Sb2SSeTe (space group R3m) was studied in PBE+D3(BJ), where its unit cell dimension a equals 4.058 Å, its lattice constant c equals 28.23 Å, its density equals 5.965 g/cm3 and its avg. NN distance rNN equals 2.870 Å.

CdHg2SeTe2 (space group P3m1) (+1.8% shear strain between [1-100] and [11-20]) was studied in PET-OMAD-S+D3(BJ) (machine-learned potential) (remark: without LO-TO splitting), where its top zone-centre optical mode equals 168 1/cm.

Ag2PtO2 (space group R-3m) was studied in PBEsol, where its electronic density of states near the Fermi level (within about 0.2 eV) equals 0.260 states/eV per atom.

Within PET-OMat-S (machine-learned potential), VPt₇Si₅Ge₃ (space group Pm, no. 6) is found to have a G_VRH of 54.68 GPa, a VRH Young's modulus of 146.8 GPa, a VRH Poisson's ratio of 0.342, a polycrystalline longitudinal elastic wave velocity vl of 4.412 km s⁻¹, a polycrystalline transverse sound velocity of 2.162 km s⁻¹ and a Debye temperature from elastic wave velocities of 288.4 K.

Within PBEsol, AgCu₂Al (space group F4̄3m, no. 216) is found to have a volume per atom of 13.5 Å^3/atom.

TiNbRuCo (space group P4mm) was studied in r2SCAN (remark: doubtful: it includes the strain energy of another functional's geometry), where its ΔEf equals -0.42 eV per atom.

Within PBE+D3(BJ), Re2S3Te (space group P3m1) is found to have an electronic density of states near the Fermi level (within about 0.2 eV) of 0.725 states/eV per atom, a spin polarization near the Fermi level of 15.41 % and a largest local spin magnetic moment μ_spin of 0.375 μ_B.

Within PBE, Zn₄HfSiO₈ (space group I4̄, no. 82) is found to have an electron band mass of 0.34 m₀.

LuAgOS (space group I-4m2) was studied in HSE06, where its computed electronic band gap equals 0.68 eV.

Within LDA, cubic vanadium mononitride is found to have a volume per atom of 8.3 Å^3/atom. As measured, VN (Fm-3m) has a volume of 8.77 Å³/atom (diffraction).

Within PBEsol0, Zn₃CdSn₂O₈ (space group Pm, no. 6) (ε_[001] = -3.6%, uniaxial) is found to have a computed minimum direct energy gap of 3.001 eV.

A 2D slab of BiSb₃Se₄Te₂ (in-plane strain: -1.6%, biaxial) was studied in HSE06@PBE, where its ionization potential (IP) equals 5.76 eV.